Simulation summary

Calculations on RuPt3 in P4/nmm (at 5 GPa) with r2SCAN yield a volume of 14.6 Å^3/atom.
With SCAN, we obtain for Re3Ir in Pm-3m (+2% biaxial strain in the (001) plane) a volume of 14.4 Å^3/atom.
With TM, we obtain for NbPt6Sn in P4/mmm a volume of 15.8 Å^3/atom.
With HSE06, we obtain for Pt4Cu5Al3 in P3m1 a volume of 13.6 Å^3/atom.
With r2SCAN, we obtain for SrPb2 in P21/m a volume of 35.2 Å^3/atom.
With PBEsol, we obtain for Hf3FeNi2 in P4/mmm a volume of 15.2 Å^3/atom.
With mBEEF, we obtain for PbSn2Se3 in P-3m1 a volume of 28.0 Å^3/atom.
Calculations on V4TiC5 in R-3m with GFN1-xTB (tight binding) yield a volume of 8.8 Å^3/atom.
Calculations on Ta7Ni in I4/mmm (at 3 GPa) with EAM (force field) yield a volume of 16.8 Å^3/atom.
Calculations on Mg2Cd5S5Se2 in R3m with r2SCAN yield a volume of 20.3 Å^3/atom.
Calculations on Co7AgCuSn3 in Imm2 with r2SCAN yield a volume of 13.8 Å^3/atom.
With HSE06, we obtain for SiGeS4 in I-4 (-1% biaxial strain in the (100) plane) a volume of 23.1 Å^3/atom.
With MACE-MPA-0 (machine-learned potential), we obtain for In2CuVS4 in Amm2 (remark: doubtful: it relaxed to a cell whose proportions differ from the given one's by over 8%) a volume of 23.0 Å^3/atom.
As measured, AsO2 (Pnma) at ambient pressure has a volume of 13.63 Å³/atom (diffraction). With r2SCAN+D3(BJ), we obtain for AsO2 in Pmna (at 1.5 GPa) a volume of 12.7 Å^3/atom.
With r2SCAN+D3(BJ), we obtain for Te2Se in R3m a volume of 30.8 Å^3/atom.
Experiment gives TiB2 (P6/mmm) a volume of 8.59 Å³/atom (diffraction). With r2SCAN, we obtain for TiB2 in R-3m a volume of 9.4 Å^3/atom.
Calculations on Mn2Mo3Pt2Ni3 in P4/mmm (+2% biaxial strain in the (110) plane) with PBEsol yield a volume of 13.4 Å^3/atom.
With HSE06, we obtain for Eu2H3Cl in P-3m1 a volume of 16.4 Å^3/atom.
Calculations on RaAgSF in P4/nmm (+3% uniaxial strain along [001]) with PET-MAD-S 1.6 (machine-learned potential) yield a volume of 23.3 Å^3/atom.
With r2SCAN+rVV10, we obtain for Ba2BiBr in R-3m a volume of 42.3 Å^3/atom.
Calculations on MgPtGa in I4mm with r2SCAN yield a volume of 15.7 Å^3/atom.
As measured, KYS2 (R-3m) has a volume of 25.54 Å³/atom (293 K, diffraction). Calculations on KYS2 in R-3m with HSE06 yield a volume of 25.9 Å^3/atom.
Calculations on Ta6AlGaP in P-6 with r2SCAN+D3(BJ) yield a volume of 16.4 Å^3/atom.
Calculations on BaAs3 in P21/c with PBEsol yield a volume of 27.7 Å^3/atom.